formula & symmetry & case & theory & remark & result & expt. \\
\hline
YSnSbS4 & - & sheet, on the lattice of ScSnSbS4 & AM05 & - & theoretical minimum direct band gap 1.167 eV & - \\
elpasolite Cs2NaInF6 & - & - & DFT (PBEsol) & - & theoretical minimum direct band gap 5.511 eV & - \\
Mg2TlZn & F-43m & on the lattice of Mg2TlAl & DFT (PBE) & - & DOS near EF (about ±0.2 eV) 0.482 states/eV per atom; mean Fermi speed 11.88 10⁵ m/s & - \\
stishovite (silicon dioxide) & - & - & HSE06@PBE & - & theoretical energy gap 7.52 eV & optical gap = 8.75 eV (single crystal, 290 K, optical absorption threshold) \\
rhombohedral WAg & R-3m & - & PET-OMat-S (machine-learned potential) & - & mean atomic volume 16.7 A^3/atom & - \\
orthorhombic Sn2SeTe & Amm2 & +3% biaxial strain in the (001) plane, other dimensions held & rev-vdW-DF2 & - & energy relative to the unstrained structure 17.28 meV atom⁻¹; average in-plane normal stress (+ tensile, − compressive) 3.007 GPa & - \\
orthorhombic BST 50/50 (BaSrTi2O6) & Amm2 & on the lattice of BaSrZr2O6 & HSEsol & - & theoretical energy gap 3.95 eV & Ba0.5Sr0.5TiO3 (alloy, Pm-3m): optical gap = 3.05 eV (film, spin-coated at 5500 rpm on Si, annealed at 850 C, Tauc plot from reflectance) \\
tetragonal Ca2TiSnO6 & P4mm & on the lattice of Pb2TiSnO6 & DFT (PBEsol) & - & minimum optical phonon frequency ω_min at the Γ point (imaginary modes negative) -79.74 cm^-1; average electronic part of the relative permittivity 4.885; n∞ (orientational average) 2.210; birefringence (ne − no) -0.030 & - \\
orthorhombic hafnium orthosilicate (HfSiO4) & Cmmm & +1.5% uniaxial strain along [001], other dimensions held & DFT (PBE) & - & energy relative to the unstrained structure 3.147 meV atom⁻¹; uniaxial normal stress (compression negative) 6.904 GPa & - \\
galena (lead sulphide) & - & at 2 GPa & DFT (PBE) & - & mean atomic volume 26.1 A^3/atom & PbS (Fm-3m) at ambient pressure: volume = 25.86 Å³/atom (120 K, diffraction) \\
tetragonal KLi2BN2 & I4/mmm & +0.5% biaxial strain in the (110) plane & PET-MAD-S 1.6 (machine-learned potential) & - & energy relative to the unstrained structure 0.249 meV atom⁻¹; average in-plane normal stress (+ tensile, − compressive) 0.716 GPa & - \\
orthorhombic Sn2GeSi & Pmm2 & - & PBE+D3(BJ) & doubtful & DOS near EF (about ±0.2 eV) 0.068 states/eV per atom & - \\
monoclinic HfSi5N8 & Pm & on the lattice of GeSi5N8 & DFT (PBE) & - & theoretical energy gap 3.16 eV & - \\
orthorhombic Ti3Nb & Imm2 & -2% biaxial strain in the (100) plane & PET-OMAD-S (machine-learned potential) & - & mean atomic volume 16.6 A^3/atom & - \\
YAlN2 & R-3m & - & MACE-MPA-0 (machine-learned potential) & without LO-TO splitting & maximum zone-center phonon frequency (no LO-TO splitting) 653 cm^-1 & - \\
Mg2SnS4 & Pnma & -1.2% uniaxial strain along [010] & HSE06@PBE & - & theoretical energy gap 3.08 eV & unstrained Mg2SnS4 (orthorhombic, Pnma): band gap = 2.05 eV (approximate) \\
rhombohedral CuNiSeTe & R3m & at 4 GPa & AM05 & - & DOS near EF (about ±0.2 eV) 0.598 states/eV per atom; mean Fermi speed 5.629 10⁵ m/s & - \\
rhombohedral AgNiSeTe & R3m & at 12 GPa & PW91 & - & mean Fermi speed 5.446 10⁵ m/s & - \\
PdIn & Pm-3m & - & DFT (PBE) & - & incompressibility 114 GPa & - \\
hexagonal TaMn2 & P6_3/mmc & -1.6% biaxial strain in the (0001) plane & DFT (PBEsol) & without LO-TO splitting & maximum zone-center phonon frequency (no LO-TO splitting) 342 cm^-1 & - \\
germanium(II) sulfide (GeS) & - & isolated sheet & rev-vdW-DF2 & - & mh* (harmonic average over directions) 0.328 m_e & - \\
monoclinic Cd5ZnS5Se & P2 & - & HSE06 hybrid DFT & - & theoretical minimum direct band gap 2.176 eV & - \\
hexagonal Pd6Ge2Si & P-62m & +3.6% biaxial strain in the (0001) plane & DFT (PBE) & - & DOS near EF (about ±0.2 eV) 0.265 states/eV per atom; average in-plane normal stress (+ tensile, − compressive) 3.224 GPa & - \\
cubic manganese metal (Mn) & Fm-3m & - & DFT (PBEsol) & - & incompressibility 311 GPa & Mn (I-43m): bulk modulus = 118 GPa (293 K) \\
rutile zinc difluoride & P4_2/mnm & +1.6% uniaxial strain along [100], other dimensions held & DFT (PBEsol) & - & electron effective mass 0.42 m_e & - \\
trigonal HfSnSO & P3m1 & - & DFT-LDA & - & minimum optical phonon frequency ω_min at the Γ point (imaginary modes negative) -39.15 cm^-1 & - \\
Sr4N2O & I4/mmm & - & MACE-MPA-0 (machine-learned potential) & - & elastic modulus C11 121.6 GPa; elastic modulus C12 17.93 GPa; elastic modulus C13 18.43 GPa; elastic modulus C33 139.6 GPa; elastic modulus C44 -12.40 GPa & - \\
orthorhombic Sc2GaAlN4 & Imm2 & +1.5% uniaxial strain along [010] & DFT (PBEsol) & - & longest Sc–neighbour distance in the first coordination sphere 2.275 Å; mean transverse normal strain -0.369 % & - \\
2H-SiC & P63mc & +1.5% biaxial strain in the (0001) plane, other dimensions held & DFT (PBEsol) & - & energy relative to the unstrained structure 7.815 meV atom⁻¹; average in-plane normal stress (+ tensile, − compressive) 8.626 GPa & - \\
orthorhombic Mo2Re & Fmmm & +1% biaxial strain in the (001) plane & DFT (PBEsol) & - & longest Mo–neighbour distance in the first coordination sphere 2.721 Å; ε⊥ (normal to the (001) plane) -0.930 % & - \\
monoclinic SiCO4 & P2 & -3.6% biaxial strain in the (010) plane & HSE06@PBE & - & theoretical energy gap 8.84 eV & - \\
tetragonal BaSrZr2O6 & P4/mmm & - & DFT (PBEsol) & - & elastic modulus C33 331.8 GPa; elastic modulus C44 77.52 GPa & - \\